KSnFI2 [P21/m] by r²SCAN+D3(BJ) → unit-cell parameter a 8.264 Å, lattice parameter b 4.488 Å, c-axis lattice parameter 9.170 Å, calculated density 4.501 g/cm3, mean nearest-neighbor separation 2.641 Å, β angle of the conventional unit cell 110.9 deg
orthorhombic CoYLa [Immm, #71], at 4 GPa by HSE06 → calculated band gap 0.00 eV
monoclinic Cd2Si2PSb3 [C2, #5] by PBEsol → bulk modulus 57 GPa
HgGeF6 [R-3] by PET-MAD-S 1.6 (machine-learned potential) → bulk modulus 28 GPa
Li2CdCl2Br2 [Cmmm] by PBEsol → calculated band gap 3.01 eV
cubic InB3N4 [P-43m, #215], at 6 GPa by M06-SX → calculated band gap 5.06 eV
Ni9Fe2Sn [Immm] by PBEsol → total magnetic moment per atom 0.74 μB/atom
Ni3Sn-type LaAl3 [P63/mmc] by HISS → calculated band gap 0.00 eV
AsSe [C2/m], on the lattice of AuSe by optB88-vdW → near-Fermi-level density of states (DOS, window half-width ≈ 0.4 eV) 0.569 states/eV per atom, highest phonon frequency at q = 0 for the cell used in the calculation 139.7 cm⁻¹
monoclinic germanium dioxide (GeO2) [Cc, #9] by r2SCAN → ε(0) 5.0 [measured: GeO2 (P42/mnm): static permittivity 14.5 (single crystal, in the basal plane, infrared reflectance)]
monoclinic AlNaSe2 [C2/c, #15], -1.6% biaxial strain in the (001) plane by HISS → calculated Eg (direct) 4.080 eV
monoclinic Pt2TiS3Se3 [Cm, #8], -0.75% biaxial strain in the (001) plane by rVV10 → mean atomic volume 21.1 Å³ per atom